Computed values

When Ga4AlAs3Sb2 [R3m] (+1.2% biaxial strain in the (10-10) plane) is calculated with r²SCAN (remark: without LO-TO splitting), the maximum zone-center phonon frequency (no LO-TO splitting) is 355 cm⁻¹. We ran HSE06 on tetragonal BaIr₂Sb₂ [I4/mmm] and found that its ΔH_f is -0.60 eV atom⁻¹. When InAl4Sb5 [Imm2] (+3% biaxial strain in the (001) plane, other dimensions held) is calculated with HSE06, the calculated bandgap energy is 1.23 eV. Experiment gives unstrained BP (zinc blende, F-43m) a band gap of 2.0 eV. We ran CAM-B3LYP on wurtzite boron phosphide (+1.6% uniaxial strain along [0001]) and found that its calculated bandgap energy is 4.72 eV. We ran HSE06 on MgScInSi [Pmmm] (on the lattice of MgScInAl) and found that its electronic density of states near the Fermi level (within about 0.2 eV) is 0.381 states/eV per atom and its average electron speed at the Fermi level is 7.011 10⁵ m/s. We ran rVV10 on trigonal Ti₂GeSSe₅ [P3m1] (remark: without LO-TO splitting) and found that its maximum zone-center phonon frequency (no LO-TO splitting) is 332 cm⁻¹. When rhombohedral Sr₃CdIn₆O₁₂Te [R3m] is calculated with PBEsol, the ΔH_f is -1.67 eV atom⁻¹. When monoclinic cadmium metastannate [P2₁/m] is calculated with r²SCAN-L, the CBM effective mass is 0.21 m_e. When CoNi2Ga3 [P4/mmm] is calculated with PBEsol (remark: without LO-TO splitting), the maximum zone-center phonon frequency (no LO-TO splitting) is 238 cm⁻¹. We ran optB86b-vdW on trigonal Ti₂Mo₂S₅Te₃ [P3m1] (+2.25% uniaxial strain along [1-100]) and found that its calculated bandgap energy is 0.00 eV. We ran r²SCAN on tetragonal MgLuNS [P4/mmm] and found that its directional harmonic mean hole mass ⟨1/m_h*⟩⁻¹ is 0.342 m_e. We ran HSE06 on trigonal TlHgInCl₆ [P312] and found that its cell volume per atom is 31.8 Å³/atom. We ran LC-ωPBE+SOC on tetragonal Ba₂Lu₂O₅ [P4/mmm] and found that its calculated lowest direct bandgap is 8.627 eV. When Ge5SnN8 [R-3m] is calculated with r²SCAN, the cell volume per atom is 10.5 Å³/atom. When tetragonal Y₃Ir₂Zn [P4/mmm] is calculated with HSE06, the cell volume per atom is 20.8 Å³/atom. We ran PBEsol on CaIn2PbBr6 [R3] (+1.5% uniaxial strain along [0001]) and found that its static dielectric constant is 14.3. Measurements on Ba2YTaO6 (Fm-3m) find a band gap of 4.6 eV (powder, diffuse reflectance). When Ba2YTaO6 [I4/m] is calculated with GW (G₀W₀@HSE06), the calculated bandgap energy is 5.65 eV. We ran MACE-MPA-0 (machine-learned potential) on tetragonal Pt₅Mg [P4/mmm] (on the lattice of Pt5Ag) and found that its wavenumber of the lowest-lying optical phonon at the Brillouin zone centre (negative if imaginary) is 43.22 cm⁻¹. We ran rVV10 on Ge4S5Te3 [P3m1] and found that its electronic density of states near the Fermi level (within about 0.4 eV) is 0.405 states/eV per atom. We ran r²SCAN on tetragonal Sn₃SiO₈ [P-4m2] (at 2.5 GPa) and found that its wavenumber of the lowest-lying optical phonon at the Brillouin zone centre (negative if imaginary) is -255.2 cm⁻¹. We ran PBEsol on Ba2HfZrO6 [Fm-3m] (at 10 GPa) and found that its wavenumber of the lowest-lying optical phonon at the Brillouin zone centre (negative if imaginary) is -75.18 cm⁻¹. When monoclinic Zn₃PBrI₂ [Pm] is calculated with HSE06, the calculated lowest direct bandgap is 2.964 eV. When K2H2Te [C2/c] is calculated with PBEsol, the bulk elastic modulus is 15 GPa. We ran PBEsol on orthorhombic Y₂InSn [Amm2] and found that its ν_H is 0.266, its longitudinal acoustic velocity (polycrystalline average) is 4.325 km s⁻¹, its speed of sound (shear waves, polycrystal) is 2.442 km s⁻¹ and its Debye temperature from elastic wave velocities is 269.8 K. When tetragonal AgBiF₄ [I4₁/amd] is calculated with PBEsol+D3, the directional harmonic mean hole mass ⟨1/m_h*⟩⁻¹ is 5.896 m_e, the Hill shear modulus is 24.08 GPa, the VRH-averaged elastic modulus E is 66.36 GPa, the elastic constant C11 is 122.0 GPa and the elastic constant C12 is 74.54 GPa. Experimentally, GaN (P63mc) has a volume of 11.52 Å³/atom (diffraction). When gallium nitride is calculated with PET-MAD-S 1.6 (machine-learned potential), the cell volume per atom is 11.4 Å³/atom. We ran HSE06 on orthorhombic VMoSiGe [Pmm2] (remark: doubtful: it relaxed to a cell whose proportions differ from the given one's by over 8%) and found that its electronic density of states near the Fermi level (within about 0.2 eV) is 0.398 states/eV per atom. When tetragonal PtPdCuSn [I-4m2] is calculated with MACE-MPA-0 (machine-learned potential), the wavenumber of the lowest-lying optical phonon at the Brillouin zone centre (negative if imaginary) is 75.35 cm⁻¹. We ran HISS on tetragonal VW₂ [I4/mmm] and found that its electronic density of states near the Fermi level (within about 0.2 eV) is 0.414 states/eV per atom and its average electron speed at the Fermi level is 7.158 10⁵ m/s. When TiAg2Au [Fmmm] is calculated with WC, the net magnetization is 0.19 μB per atom. When PdCu4Sb [F-43m] is calculated with MACE-MPA-0 (machine-learned potential) (remark: without LO-TO splitting), the maximum zone-center phonon frequency (no LO-TO splitting) is 284 cm⁻¹. When BaZrN2 [I-42d] is calculated with TASK, the directional harmonic mean hole mass ⟨1/m_h*⟩⁻¹ is 0.983 m_e.